Simulation summary

Q: What does SCAN give for hexagonal Pt₂Si?
A: The calculated electronic band gap is 0.00 eV.

Task: estimate the GW (G₀W₀@PBE) result for tetragonal ScGaAl₂N₄ (space group I-4).
Answer: calculated electronic band gap 4.25 eV

Q: What does GW (G₀W₀@PBE) give for antiperovskite Ca₃NSb?
A: The calculated electronic band gap is 0.99 eV.

Q: What does AM05 give for layered LiRhO2 (space group R-3m)?
A: The calculated electronic band gap is 1.36 eV.

Task: estimate the r²SCAN result for HfPdSi (space group F-43m).
Answer: calculated electronic band gap 0.78 eV

Q: What does LAK give for KYO2 (space group R-3m)?
A: The calculated electronic band gap is 4.63 eV.

Task: estimate the GW (G₀W₀@PBE) result for zinc-blende BeTe.
Answer: calculated electronic band gap 2.70 eV
As measured, BeTe (F-43m) has a band gap of 2.8 eV.

Task: estimate the PBE result for B3 ZnO.
Answer: calculated electronic band gap 0.69 eV
As measured, it has a band gap of 3.27 eV (zinc blende).

Q: What does HSE06@PBE give for tetragonal Rb₂IF (space group P4/mmm)?
A: The calculated electronic band gap is 5.20 eV.

Task: estimate the HSE06@PBE result for cubic K₄H₃Br (space group Pm-3m).
Answer: calculated electronic band gap 4.24 eV

Q: What does HSE03 give for w-BN (sheared by +3% between the [1-100] and [0001] axes)?
A: The calculated electronic band gap is 6.22 eV.
Experiment gives unstrained BN (hexagonal, P63/mmc) a band gap of 5.97 eV (single crystal).

Task: estimate the HSE06@PBE result for NaCl-type NaBr.
Answer: calculated electronic band gap 5.32 eV
Experimentally, it has a band gap of 7.1 eV.

Q: What does PBEsol give for tetragonal TiAlCu₂ (space group P4mm) (constrained to the TiCoCu₂ lattice)?
A: The calculated electronic band gap is 0.00 eV.

Q: What does HSE06 give for antifluorite Be₂C?
A: The calculated electronic band gap is 1.92 eV.

Task: estimate the PBEsol result for rhombohedral Sr₂AsI (space group R-3m).
Answer: calculated electronic band gap 1.33 eV

Q: What does PBE give for trigonal LaAl₂Ge₂ (space group P-3m1) (uniaxial strain ε = +1% along [0001])?
A: The calculated electronic band gap is 0.00 eV.
When unstrained LaAl2Ge2 (P-3m1) is measured, the band gap is 0 eV (a metal, no gap).

Task: estimate the r²SCAN result for trigonal AlB₂N₂P (space group P3m1) (-1% equibiaxial strain in (0001)) (remark: doubtful: the gap is so narrow that the bands may be crossed or inverted).
Answer: calculated electronic band gap 0.10 eV

Q: What does LAK give for D022 TiAl₃ (space group I4/mmm)?
A: The calculated electronic band gap is 0.00 eV.
Experimentally, TiAl3 (phase not stated) has a band gap of 0 eV (metallic, no gap).

Q: What does HSE06@PBE give for NaCl-type SrO (-3% equibiaxial strain in (001))?
A: The calculated electronic band gap is 4.89 eV.
In the lab, unstrained SrO (Fm-3m) shows a band gap of 5.8 eV.

Task: estimate the HSE06@PBE result for GaAlSb2 (space group P3m1).
Answer: calculated electronic band gap 0.73 eV

Task: estimate the PBE+D3 result for cubic BaF2 (space group Fm-3m).
Answer: calculated electronic band gap 6.63 eV
In experiments on BaF2 (Fm-3m), the band gap is 10.5 eV.

Q: What does HSE06@PBE give for tetragonal AlBAs₂ (space group P-4m2) (uniaxial strain ε = +1% along [100])?
A: The calculated electronic band gap is 1.27 eV.

Q: What does GW (G₀W₀@PBE) give for zinc-blende GaAs (space group F-43m) (+2.4% [110] uniaxial strain, lateral dimensions fixed)?
A: The calculated electronic band gap is 0.82 eV.
In experiments on unstrained GaAs (zincblende, F-43m), the band gap is 1.43 eV.

Task: estimate the optB88-vdW result for hexagonal NbP (space group P-6m2).
Answer: calculated electronic band gap 0.00 eV
In the lab, NbP (non-centrosymmetric tetragonal, I41md) shows a band gap of 0 eV (metallic, no gap).

Q: What does PBE give for hexagonal Mo₂CAl (space group P-6m2)?
A: The calculated electronic band gap is 0.00 eV.

Q: What does PBEsol give for B1 LaP (under 6 GPa pressure)?
A: The calculated electronic band gap is 0.00 eV.

Q: What does GW (G₀W₀@PBE) give for wurtzite AlN (space group P6₃mc) (-1% equibiaxial strain in (0001))?
A: The calculated electronic band gap is 5.99 eV.
In experiments on unstrained AlN (hexagonal, P63mc), the band gap is 6.28 eV (0 K).

Q: What does vdW-DF-cx give for zinc-blende CdSe (space group F-43m)?
A: The calculated electronic band gap is 0.47 eV.
In experiments on CdSe (F-43m), the band gap is 1.67 eV (zincblende).

Q: What does RPBE give for tetragonal LaC2 (space group I4/mmm) (-1% uniaxial strain along [110])?
A: The calculated electronic band gap is 0.00 eV.
As measured, unstrained LaC2 (tI6 (CaC2 type), I4/mmm) has a band gap of 0 eV (a metal, no gap).

Q: What does GW (G₀W₀@PBE) give for 2H-SnS₂ (+0.8% equibiaxial strain in (0001))?
A: The calculated electronic band gap is 1.85 eV.
In experiments on unstrained SnS2 (P-3m1), the band gap is 2.2 eV (298 K, direct).

Q: What does r2SCAN+D3(BJ) give for rhombohedral GaAlO₃ (space group R3m) (-0.5% equibiaxial strain in (0001))?
A: The calculated electronic band gap is 2.70 eV.
Experimentally, GaAlO3 (alloy, R-3c) has a band gap of 6.45 eV (film, XPS energy-loss onset).

Q: What does HSE03 give for cubic BeWO₄ (space group F-43m)?
A: The calculated electronic band gap is 5.78 eV.